DFT results

Task: estimate the HSE result for GeTa2Te4 in Pnnm.
Answer: calculated band gap 0.5 eV

Q: What does r²SCAN give for triclinic Ca20Si8O33(CO3)3 in P1, No. 1?
A: The calculated band gap is 3.7 eV.

Q: What does r²SCANh give for Ca2MgMn2(CN2)5 in C2/m?
A: The calculated band gap is 3.8 eV.

Task: estimate the r²SCAN+U result for Ba6La3Cu6Ta3O25 in Cmmm.
Answer: calculated band gap 0.0 eV

In experiments on ZnInGaO4 (R-3m), the band gap is 3.27 eV (powder, optical gap).
Q: What does HSE give for monoclinic zinc indium gallium oxide ZnInGaO4 in P2/m, No. 10?
A: The calculated band gap is 3.0 eV.

Q: What does HSE give for orthorhombic nickel gallium antimonide Ni3GaSb in Pnma, No. 62?
A: The calculated band gap is 0.0 eV.

Experiment gives CaTiO3 (Pnma) a band gap of 3.5 eV (orthorhombic perovskite).
Task: estimate the HSE result for perovskite CaTiO3 in Pnma, No. 62.
Answer: calculated band gap 4.0 eV

Task: estimate the r²SCAN+rVV10 result for monoclinic CsSe3S3 in C2/c, No. 15.
Answer: calculated band gap 1.5 eV

Task: estimate the HSE result for RbHf2N3 in P-3m1.
Answer: calculated band gap 2.6 eV

Q: What does DD-RSH-CAM with spin-orbit coupling give for LiSr2CuAs2 in P-6m2?
A: The calculated band gap is 1.2 eV.

Q: What does HSE give for monoclinic bismuth niobium oxide Bi5Nb2O12 in C2/m, No. 12?
A: The calculated band gap is 1.6 eV.

Q: What does HSE give for tetragonal Ba12HfO8(O2)6 in I4/mmm, No. 139?
A: The calculated band gap is 3.2 eV.